Calculated properties

With vdW-DF-cx, we obtain for MgFe2O4 (magnesium ferrite) in Imma an average volume per atom of 10.3 Å³/atom. In the lab, MgFe2O4 (P4122) shows a volume of 9.98 Å³/atom (diffraction). Calculations on B1 calcium telluride with HSE06+D3 yield a calculated minimum direct band gap of 3.43 eV.